1. MoO3 (space group P63): LDA computed minimum vertical band gap 2.317 eV; vs measured: MoO3 (orthorhombic alpha-MoO3, Pnma): smallest direct gap 3.2 eV (nanostructure, diffuse reflectance spectroscopy)
2. BaAu2O4 (space group I41/a), uniaxially strained by -1.2% along [001]: BEEF-vdW computed minimum vertical band gap 1.522 eV
3. Li3Lu2ScPt3Ge3 (space group Imm2): r2SCAN+SOC computed minimum vertical band gap 0.757 eV
4. B2PAs (space group P-4m2): rMS-RPBEl computed minimum vertical band gap 1.509 eV
5. BaPbTe2 (space group R3m): HSE06 computed minimum vertical band gap 1.939 eV
6. Mg2Ga2S5 (space group P-3m1): BEEF-vdW computed minimum vertical band gap 1.275 eV
7. ordered Al1.5Ga0.5CO (space group Fmm2), uniaxially strained by +0.8% along [010]: HSE06 computed minimum vertical band gap 2.300 eV, strain energy 0.515 meV/atom, σ (uniaxial, tension positive) 1.816 GPa
8. MoSiGe (space group P3212), at 3 GPa: HISS computed minimum vertical band gap 1.195 eV
9. SrAgSb (space group P63/mmc): LAK computed minimum vertical band gap 0.842 eV
10. ordered Sc0.5Ga0.5N (space group P3m1), [1-100] axis strained by -4.5%, remaining dimensions unchanged: HLE17 computed minimum vertical band gap 2.979 eV
11. zinc-blende Si0.5Ge0.5, at 3 GPa: HSE06 computed minimum vertical band gap 2.993 eV
12. ordered Ti0.5Zr0.5S1.5Se0.5 (space group Cm): HSE06 computed minimum vertical band gap 0.982 eV